Simulation summary

When tetragonal Al₃AsSb₂ [I4̄m2, No. 119] (biaxially strained by -2.4% in the (001) plane) is calculated with TPSS, the V/N is 27 A^3/atom.
We ran r²SCAN on tetragonal copper zinc tin sulphide [P4̄2m, No. 111] (biaxially strained by -1.2% in the (001) plane) and found that its V/N is 20 A^3/atom. In the lab, unstrained Cu2ZnSnS4 (I-4) shows a volume of 20.02 Å³/atom (293 K, diffraction).
We ran LDA on trigonal Sn₄TiS₄Se₆ [P3m1, No. 156] (biaxially strained by +0.75% in the (0001) plane) and found that its V/N is 23 A^3/atom.
We ran BEEF-vdW on orthorhombic Ti₅Pd [Cmmm, No. 65] (ε_[100] = +3%, uniaxial) and found that its V/N is 17 A^3/atom.
We ran LDA on CsCl-type rhodium aluminide and found that its V/N is 13 A^3/atom.
We ran PET-MAD-S 1.6 (machine-learned potential) on rhombohedral Ga₄PBi₃ [R3m, No. 160] and found that its V/N is 29 A^3/atom.
When monoclinic MgCdHgS₃ [Cm, No. 8] is calculated with PET-OMAD-S (machine-learned potential), the V/N is 24 A^3/atom.
We ran MS-PBEl on tetragonal FeNiZn₂ [P4/mmm, No. 123] and found that its V/N is 12 A^3/atom.
When hexagonal Al₂C [P6₃/mmc, No. 194] is calculated with HSE06, the V/N is 13 A^3/atom.
We ran LDA on tetragonal Mg₄LaAl₃ [P4/mmm, No. 123] and found that its V/N is 23 A^3/atom.
When LiScSeTe [P3m1] is calculated with GGA-PBEsol, the V/N is 25 A^3/atom.
When Heusler ScPd2Sn [Fm-3m] (+1% uniaxial strain along [001]) is calculated with r²SCAN, the V/N is 17 A^3/atom. As measured, unstrained ScPd2Sn (Fm-3m) has a volume of 17.19 Å³/atom (diffraction).
We ran PET-OMAD-S (machine-learned potential) on cubic Nb₆RhPt [Pm3̄, No. 200] and found that its V/N is 17 A^3/atom.
When trigonal HfZr₂C₃ [P3m1, No. 156] (biaxially strained by -0.8% in the (0001) plane) is calculated with GGA-PBEsol, the V/N is 16 A^3/atom.
We ran HSE06+D3(BJ) on monoclinic Mg₂Nb₂IBr₇ [Cm, No. 8] and found that its V/N is 25 A^3/atom.
We ran LDA on YSc2InN4 [P4/mmm] (+2% biaxial strain in the (001) plane) and found that its V/N is 12 A^3/atom.
When tetragonal Ag₂ScGaSe₄ [I4̄, No. 82] is calculated with WC, the V/N is 26 A^3/atom.
We ran LDA on hexagonal diamond elemental silicon [P6₃/mmc, No. 194] (biaxially strained by -1.5% in the (0001) plane) and found that its V/N is 19 A^3/atom. In experiments on unstrained Si (Fd-3m), the volume is 20.02 Å³/atom (298 K, diffraction).
When Pt2Mo-type VNi2 [Immm] (-0.8% biaxial strain in the (010) plane) is calculated with MEAM (force field) (remark: doubtful: it relaxed to a cell whose proportions differ from the given one's by over 8%), the V/N is 12 A^3/atom. In experiments on unstrained VNi2 (Immm), the volume is 11.57 Å³/atom (diffraction).
We ran r2SCAN+D3(BJ) on orthorhombic Cs₃H₂F [Immm, No. 71] (biaxially strained by +1.5% in the (001) plane) and found that its V/N is 30 A^3/atom.
When monoclinic ordered Sc₀.₇₅Al₀.₂₅N [C2/m, No. 12] is calculated with PET-MAD-S 1.6 (machine-learned potential), the V/N is 11 A^3/atom.
We ran PET-OMAD-S (machine-learned potential) on ZrAgSi [P-6m2] and found that its V/N is 17 A^3/atom.
When monoclinic Mg₆IrRh₂Cu₃ [C2/m, No. 12] (at 12 GPa) is calculated with r²SCAN, the V/N is 14 A^3/atom.
When tetragonal MgSc₂CSn [P4/mmm, No. 123] is calculated with SevenNet-0 (machine-learned potential), the V/N is 18 A^3/atom.
When TiIr2 [Cmmm] is calculated with GGA-PBEsol, the V/N is 14 A^3/atom.
We ran rev-vdW-DF2 on Sc3SnTe2 [Immm] and found that its V/N is 25 A^3/atom.
We ran r²SCAN on triclinic HSe [P1̄, No. 2] and found that its V/N is 20 A^3/atom.
When rhombohedral GeBi₂Te₄ [R3̄m, No. 166] is calculated with GFN1-xTB (tight binding), the V/N is 28 A^3/atom. When GeBi2Te4 (R-3m) is measured, the volume is 29.61 Å³/atom (diffraction).
When LuNbS3O [C2] is calculated with GGA-PBEsol, the V/N is 19 A^3/atom.
We ran r2SCAN+D3(BJ) on orthorhombic CaO₄Br₂ [Ccce, No. 68] and found that its V/N is 16 A^3/atom.
When D019 MoIr₃ is calculated with LDA, the V/N is 14 A^3/atom. When it is measured, the volume is 14.29 Å³/atom (diffraction).
When Sr4SeTe3 [Cmmm] is calculated with r²SCAN, the V/N is 36 A^3/atom.